How well do first-principles methods describe RbBe2BO3F2 (R32)?

### Lattice constant c
| source | value | notes |
|---|---|---|
| lab | 19.82 Å | 293 K, diffraction |
| lab | 19.758 Å | R32, single crystal, X-ray diffraction |
| DFT (PBE) | 20.52 Å | calculated |
| DFT (PBEsol) | 19.81 Å | calculated |
| r2SCAN meta-GGA | 19.74 Å | calculated |

### Lattice constant a
| source | value | notes |
|---|---|---|
| lab | 4.434 Å | R32, single crystal, X-ray diffraction |
| lab | 4.439 Å | 293 K, diffraction |
| DFT (PBE) | 4.475 Å | calculated |
| r2SCAN meta-GGA | 4.442 Å | calculated |
| DFT (PBEsol) | 4.448 Å | calculated |

### Band gap
| source | value | notes |
|---|---|---|
| lab | 7.75 eV | optical gap, UV absorption edge |
| HSE06@PBE | 7.90 eV | calculated |
| mBJ | 9.78 eV | calculated |
| PBE0@PBE | 8.70 eV | calculated |
| HSE06 hybrid DFT | 7.94 eV | calculated |
| DFT (PBEsol) | 6.06 eV | calculated |
| r2SCAN+D3(BJ) | 6.89 eV | calculated |
| r2SCAN+rVV10 | 6.81 eV | calculated |
| GW (G0W0 from PBE) | 8.83 eV | calculated |
| WC | 6.00 eV | calculated |
| DD-r2SCANH with spin-orbit coupling | 10.94 eV | calculated |
| DFT-LDA | 5.59 eV | calculated |
| PW91 | 6.24 eV | calculated |
| r2SCAN meta-GGA | 6.76 eV | calculated |
| DFT (PBE) | 5.94 eV | calculated |

### Volume
| source | value | notes |
|---|---|---|
| lab | 12.53 Å³/atom | 293 K, diffraction |
| PET-MAD-S 1.6 (machine-learned potential) | 12.51 Å³/atom | calculated |
| mBEEF | 12.78 Å³/atom | calculated |
| r2SCAN meta-GGA | 12.49 Å³/atom | calculated |
| SevenNet-l3i5 (machine-learned potential) | 13.18 Å³/atom | calculated |
| MACE-MPA-0 (machine-learned potential) | 13.37 Å³/atom | calculated |
| PET-OMat-S+D3(BJ) (machine-learned potential) | 12.65 Å³/atom | calculated |
| M06-SX | 12.2 Å³/atom | calculated |
| r2SCAN+rVV10 | 12.13 Å³/atom | calculated |
| DFT (PBEsol) | 12.57 Å³/atom | calculated |
| HSE06 hybrid DFT | 12.81 Å³/atom | calculated |
| LDA+SOC | 11.69 Å³/atom | calculated |
| r2SCAN+D3(BJ) | 12.1 Å³/atom | calculated |
| DFT (PBE) | 13.18 Å³/atom | calculated |
| PET-OMAD-S (machine-learned potential) | 12.64 Å³/atom | calculated |